crystal; space group; case; method; heat of formation [eV per atom]; observed
K2CoS3; No. 12; -; r²SCAN; -0.86; -
Ac2SeS2; No. 164; -; r2SCAN+D4; -2.49; -
CeOs4B4; P42/nmc; -; r²SCAN; -0.35; -
Mn2Fe2NiZn; No. 129; -; r²SCAN; -0.08; -
GeO2; No. 119; -; GGA-PBE; -1.55; GeO2 (phase not stated): formation enthalpy = -580 kJ/mol, or -2.004 eV/atom (298 K)
SmRh2Al3; No. 191; -; GGA-PBE; -0.85; -
CdTe; No. 181; -; r²SCAN; -0.47; CdTe (zincblende, F-43m): formation enthalpy = -22.1 kcal/mol
Pu2C3-type Y2C3; -; -; r²SCAN; -0.39; -
La3NS3; No. 62; -; r²SCAN; -2.34; -
LiMnO2; Pnnm; -; r2SCAN+U+rVV10; -2.12; LiMnO2 (Pmmn): formation enthalpy = -839.4 kJ/mol, or -2.175 eV/atom (powder, 300 K)
ScZrCuZn; No. 216; -; GGA-PBE; -0.23; -
Hf3Ti2Pt3C; No. 123; -; r²SCAN; -0.92; -
double perovskite Ca2InTaO6; -; -; r²SCAN; -2.98; -
Rb2CrF6; No. 186; -; r2SCAN+rVV10; -3.07; -
LuCo4B; No. 191; -; r²SCAN; -0.23; -
Mg3PtSiS7; No. 173; -; r2SCANh; -1.11; -
RbCoCl3; No. 123; -; r2SCAN+rVV10; -1.56; -
CO2; R-3c; -; r²SCAN; -0.67; -
Cs2YInF6; No. 225; -; r²SCAN; -3.30; -
Li6NI2Cl; No. 225; -; r²SCAN; -1.15; -
KNiRuF7; No. 74; -; r²SCAN; -2.32; -
Sc3NiGa3Si2; No. 189; -; r²SCAN; -0.71; -
LiTlO; No. 166; -; rev-vdW-DF2; -1.29; -
BaBeO2; Fd-3m; -; HSE; -2.43; -
Y2RhSi2; No. 12; -; r²SCAN; -1.03; -
K2MnPdF6; No. 14; -; r2SCAN+U; -2.60; -
KMo2Br7; No. 63; -; r2SCAN+rVV10; -1.00; -
Rh2Pt7B; No. 160; -; GGA-PBE; -0.09; -
UNS; No. 129; -; r2SCAN+rVV10; -1.76; -
KSnON; No. 156; -; r2SCAN+rVV10; -0.82; -
CeCdF6; P21/m; no spin; r²SCAN; -3.43; -
MnFe2O4; P-1; -; r2SCAN+U; -1.78; MnFe2O4 (spinel, Fd-3m): formation enthalpy = -292.8 kcal/mol (298 K, galvanic cell EMF)